Calculated properties

At the DFT (PBEsol) level, wurtzite GaN (P63mc) (-1% biaxial strain in the (0001) plane) (remark: doubtful) shows an out-of-plane strain normal to (0001) of 0.513 %.

According to DFT (PBEsol), sodium yttrium sulfide (R-3m) has a volume per atom of 22.1 Å³ per atom. Experimentally, it has a volume of 22.49 Å³/atom (302 K, diffraction).

According to DFT (PBE), δ′-LiAl₃ (Pm-3m) has a bulk elastic modulus of 64 GPa.

According to DFT (PBEsol), LaAuGe (P63mc) (-1.5% biaxial strain in the (0001) plane) has an intraband plasma frequency ω_p (isotropic average) of 1.774 eV, an intraband plasma frequency ω_p (E ∥ ab) of 2.007 eV, a c-axis Drude plasma frequency of 1.178 eV, a bulk resistivity × MFP, directional mean of 60.41 10⁻¹⁶ Ω m², a bulk resistivity × MFP, basal plane of 49.28 10⁻¹⁶ Ω m² and a ρλ figure of merit for c-axis transport of 110.1 10⁻¹⁶ Ω m².

At the PET-MAD-S 1.6 (machine-learned potential) level, AlB2-type scandium diboride (P6/mmm) (at 1.5 gigapascals) shows a volume per atom of 10.0 Å³ per atom. Measurements on ScB2 (P6/mmm) at ambient pressure find a volume of 10.08 Å³/atom (diffraction).

According to LDA (VWN), AlB2-type hafnium diboride has a density of states within about 0.2 eV of the Fermi energy of 0.102 states/eV per atom.

According to DFT (PBE), BeTe (F-43m) has an electron effective mass of 0.35 m₀.

According to DFT (PBE), VNbCP (R3m) has a density of states within about 0.2 eV of the Fermi energy of 0.598 states/eV per atom and a mean Fermi velocity ⟨v_F⟩ of 3.380 10⁵ m/s.